Compound  Space group  System  Theory  Remark  Calculated minimum vertical band gap [eV]  observed
SnWO$_5$  Pm, No. 6  biaxial ε$_∥$ = +1.5%, (001) plane  HSE06@PBE  -  2.621  -
Ge$_4$SSe$_2$Te  Pm, No. 6  +2% axial strain along [100] at fixed cross-section  PBE0@PBE  -  1.872  -
zircon-type scandium orthophosphate  I4$_1$/amd, No. 141  biaxial ε$_∥$ = -0.5%, (001) plane  DFT-HSE06  -  7.100  -
W$_3$MoS$_2$Se$_6$  Pm, No. 6  [010] axis strained uniaxially by -1.5%  HSE06@PBE  -  1.573  -
CdHgZn$_3$S$_5$  R3m, No. 160  biaxial ε$_∥$ = +0.8%, (0001) plane  WC  -  0.834  -
Pb3ZrTi2O9  Pm  -  DFT-HSE06  -  3.664  -
SnPbS$_4$  P3m1, No. 156  -  DFT-HSE06  -  1.466  -
GeSiO4  Cmmm  +2.25% shear strain between [001] and [100]  DFT-r2SCAN  -  4.055  -
In$_2$Al$_3$N$_5$  R3m, No. 160  biaxial ε$_∥$ = +1%, (0001) plane  DFT-PBEsol  -  0.979  -
HfGeO4  P-421m  +2.4% biaxial strain in the (001) plane  WC  -  2.244  -
MoSSe  -  isolated sheet  DFT-PBEsol  -  1.687  -
zinc silicon nitride (ZnSiN$_2$)  R3m, No. 160  -  HSE03  -  1.596  -
ideal beta-cristobalite silicon dioxide  -  biaxial ε$_∥$ = -2%, (110) plane  PBEsol+D3(BJ)  -  5.438  unstrained SiO2 (P42/mnm): optical gap = 8.75 eV (single crystal, 290 K, optical absorption threshold)
LiCaSnNbO$_6$  F-43m, No. 216  -  DFT-PBE  -  3.547  -
YGaAl$_2$N$_4$  P-42m, No. 111  shear strain of +5.4% between the [110] and [001] directions  DFT-PBEsol  -  2.377  -
W$_3$MoS$_6$Se$_2$  P3m1, No. 156  -  DFT (LDA)  -  1.138  -
antifluorite beryllium carbide  -  +3% axial strain along [110] at fixed cross-section  GW (G0W0@PBE)  -  4.899  -
HgAsNI2  Amm2  -  DFT (LDA)  -  1.227  -
Ca$_2$SiCO$_6$  R32, No. 155  biaxial ε$_∥$ = +2.4%, (0001) plane  DFT-HSE06  -  5.587  -
aluminum nitride (AlN)  P6$_3$/mmc, No. 194  NiAs-type before relaxation  DFT-PBE  -  5.092  AlN (F-43m): smallest direct gap = 5.93 eV (film, spectroscopic ellipsometry)
SiGe  Cm, No. 8  -  GW (G0W0@PBEsol)  -  1.052  -
Li2NbBiO6  R3  -  HSE06@PBE  -  3.110  -
NaCl-type strontium sulphide  -  -  GW (G0W0@PBE)  -  4.500  smallest direct gap = 4.83 eV (NaCl type, single crystal, 2 K, direct gap at X point)
Be$_4$TeO$_7$  F-43m, No. 216  pressure: 3 GPa  SCAN  -  2.179  -
wurtzite indium(III) arsenide  -  -  DFT-HSE06  doubtful: the result may have an error that comes from the set-up or the analysis  0.509  InAs (wurtzite, P63mc): band gap = 0.44 eV (nanostructure, 300 K, polarized photocurrent spectroscopy)
WMo$_3$SeTe$_7$  P3m1, No. 156  [11-20] axis strained uniaxially by +1.5%  DFT-PBE  -  0.572  -
lead metastannate (PbSnO$_3$)  P4mm, No. 99  at the lattice parameters of PbTiO$_3$  rev-vdW-DF2  -  2.938  unstrained PbSnO3 (Fd-3m): band gap = 2.8 eV (powder, UV-vis diffuse reflectance)
3R-silver aluminum oxide  -  -  DFT-PBE  -  1.720  -
GaAl$_7$P$_8$  R3m, No. 160  -  DFT-PBEsol  -  2.125  -
AgCu$_3$O$_2$  Cmce, No. 64  [100] axis strained uniaxially by +1%  PBEsol0  -  2.585  -
Al$_2$PAs  P-4m2, No. 115  at the lattice parameters of Ga$_2$PAs  DFT-HSE06  -  2.115  -
calcite-type indium orthoborate  -  -  WC  -  3.312  -